Computed values

Zn7Be8RuS16 (P1)
functional: HSE06
theoretical band gap: 1.22 eV

Li2SnTeO6 (Pnn2)
functional: r2SCAN
theoretical band gap: 3.09 eV
experiment: band gap = 4.0 eV

CsCl2F (R3m)
functional: HSE06
theoretical band gap: 4.39 eV

Ba15CdO4F24 (Cm)
functional: PBE0
theoretical band gap: 5.49 eV

Zn3PI2Br (Pm)
functional: G0W0 with spin-orbit coupling
theoretical band gap: 3.04 eV

Pt4Te3Cl4 (P-1)
functional: HSE06+D3
theoretical band gap: 1.07 eV

Mg2ZrO4 (Pbam)
functional: HSE06
theoretical band gap: 5.47 eV

CdGa4Sb4S (Cm)
functional: r2SCAN
theoretical band gap: 0.49 eV

Mn6Fe7 (C2/m)
functional: r2SCAN
theoretical band gap: 0.00 eV

Er2FeOs3 (P63/mmc)
functional: r2SCAN
remark: 4f levels left out
theoretical band gap: 0.00 eV

ZnIn2SnO6 (R3)
functional: DD-r²SCANH with spin-orbit coupling
theoretical band gap: 3.94 eV

PbIn2S4 (Pnma)
functional: HSE06
theoretical band gap: 2.16 eV